crystal  symmetry  case  theory  remark  result  expt.
BaTe4O9  C2/c  -  HSE06+D3  -  lattice constant a 19.275 Å; lattice constant b 4.451 Å; lattice constant c 22.985 Å; cell angle β 113.10 degrees  -
cubic Cl₃CsSn  Pm3̄m, No. 221  geometry optimized at the r²SCAN+rVV10 level  GLLB-SC  -  calculated least direct gap 1.39 eV  optical gap = 2.83 eV (at room temperature, by diffuse reflectance, on a powder)
delta-NV  -  -  vdW-DF2  in its own antiferromagnetic order  net magnetic moment 0.0 μB per atom  -
CdNa₂S₄Sn  C2, No. 5  geometry optimized at the r²SCAN+rVV10 level  mTASK  -  calculated least direct gap 3.82 eV  -
ClO₃Rb  R3m, No. 160  -  revTPSS  without LO-TO splitting  highest zone-center phonon frequency 908 cm⁻¹  -
Ag₂BaS₄Sn  I222, No. 23  -  rev-vdW-DF2  -  lattice constant a 6.852 Å; lattice constant b 7.198 Å; lattice constant c 8.099 Å  a = 6.854, b = 7.127, c = 8.117 Å (diffraction, on the paper's own axes)
EuLiPSe₄  Ama2, No. 40  -  PBE0  -  calculated least direct gap 2.49 eV  optical gap = 2.0 eV (at an unstated temperature)
scheelite-type BaO₄W  I4₁/a, No. 88  -  PBE0  -  elastic constant C33 82.6 GPa; elastic constant C44 27.6 GPa; elastic constant C66 33.2 GPa  -
trippkeite As₂CuO₄  -  -  r2SCAN meta-GGA  -  elastic constant C33 166 GPa; elastic constant C44 16.8 GPa; elastic constant C66 24.6 GPa  -
AgSe₂Tl  P3̄1m, No. 162  -  RPBE  -  volume 35 Å³ per atom  volume = 28.01 Å³/atom (diffraction)
Ba₃NiO₉Ta₂  P3̄m1, No. 164  -  HSEsol  -  calculated least direct gap 5.03 eV  -
Nb₄O₁₅Sr₅  P3̄c1, No. 165  -  PBE+D3  of the electrons alone, at long wavelengths  refractive index 2.21; birefringence 0.151  -
Ni₂O₄Si  Fd3̄m, No. 227  -  PBE0  in its own antiferromagnetic order  net magnetic moment 0.0 μB per atom  -
B1 FRb  -  -  r2SCAN meta-GGA  -  formation energy -2.9 eV per atom  formation enthalpy = -131.8 kcal/mol (298 K)
B1 CdO  -  -  GGA-PBE  the same as without the splitting, since it is a metal in PBE  highest phonon at Γ with LO-TO splitting 228 cm⁻¹  zone-centre LO phonon = 527 cm⁻¹ (cubic)
AlSb  F-43m  -  optB86b-vdW  -  formation energy -0.2 eV per atom  formation enthalpy = -12.034 kcal/mol, or -0.26092 eV/atom (298 K)
EuO₄W  I4₁/a, No. 88  -  RPBE  of the electrons alone, at long wavelengths  refractive index 2.78; birefringence 0.164  -
cubanite (CuFe2S3)  Pnma  -  HSE06 hybrid DFT  -  calculated band gap 1.9 eV  -
EuK₂Se₅Si  P2₁/c, No. 14  geometry optimized at the r²SCAN+rVV10 level  B3LYP  -  calculated band gap 2.1 eV  band gap = 2.0 eV (monoclinic)
CeRh₃  Pm3̄m, No. 221  -  GGA-PBEsol  -  volume 16 Å³ per atom  volume = 16.28 Å³/atom (diffraction)
alpha-KLuO₈W₂  -  -  optB86b-vdW  -  lattice constant a 10.632 Å; lattice constant b 10.261 Å; lattice constant c 7.488 Å; cell angle β 130.71 degrees  a = 10.576, b = 10.214, c = 7.487 Å (single crystal, single-crystal X-ray diffraction, on the paper's own axes)
BCo  Pnma, No. 62  -  vdW-DF3-opt2  -  volume 8 Å³ per atom  volume = 7.86 Å³/atom (diffraction)
zinc-blende CdS  F-43m  -  HSEsol  -  formation energy -0.8 eV per atom  formation enthalpy = -148 kJ/mol (give or take 0.022, at 298 K, by oxide melt solution calorimetry)
InKS₂  C2/c, No. 15  geometry optimized at the r²SCAN+rVV10 level  an optimally tuned hybrid with spin-orbit coupling  -  calculated least direct gap 4.08 eV  -
brownmillerite Ca₂Fe₂O₅  -  -  GGA-PBE  in its own antiferromagnetic order  net magnetic moment 0.0 μB per atom  -
CsErTe₃Zn  Cmcm, No. 63  -  rVV10  -  lattice constant a 4.429 Å; lattice constant b 16.709 Å; lattice constant c 11.703 Å  a = 4.36, b = 16.706, c = 11.534 Å (153 K, diffraction, on the paper's own axes)
rocksalt MnO  Fm3̄m, No. 225  -  HSE06 hybrid DFT  -  volume 11 Å³ per atom  volume = 10.96 Å³/atom (diffraction)
Cl₂Hg  Pnma, No. 62  -  GGA-PBE  it relaxed far from the starting structure  formation energy -0.7 eV per atom  formation enthalpy = -224.3 kJ/mol, or -0.7749 eV/atom (298.15 K)
scheelite-type CaO₄W  -  -  GGA-PBEsol  -  formation energy -2.7 eV per atom  formation enthalpy = -2.8056 eV/atom (scheelite, 298 K)
Li₂SO₄·H₂O  P2₁, No. 4  -  HSE06 hybrid DFT  -  electronic permittivity 2.12  -
Na₂O₃Si  Cmc2₁, No. 36  -  r2SCAN+rVV10  -  lattice constant a 10.481 Å; lattice constant b 6.041 Å; lattice constant c 4.772 Å  a = 10.43, b = 6.02, c = 4.81 Å (diffraction, on the paper's own axes)
Cs2AgBiBr6  Fm-3m  -  GGA-PBEsol  -  isotropic shear modulus 9.49 GPa; isotropic Young's modulus 25.5 GPa; isotropic Poisson's ratio 0.341; elastic constant C11 45.6 GPa; elastic constant C12 17.2 GPa; elastic constant C13 17.2 GPa  Young's modulus = 22.6 GPa, C11 = 40.2 GPa (single crystal, 293 K, Brillouin light scattering), C12 = 17.63 GPa (single crystal, inelastic X-ray scattering)